Calculated properties

With PET-OMat-S (machine-learned potential), we obtain for Ga<sub>2</sub>TeSe<sub>2</sub> (P1, triclinic) a V/N of 29 Å^3/atom. Experimentally, Ga2TeSe2 (I41md) has a volume of 28.26 Å³/atom (diffraction).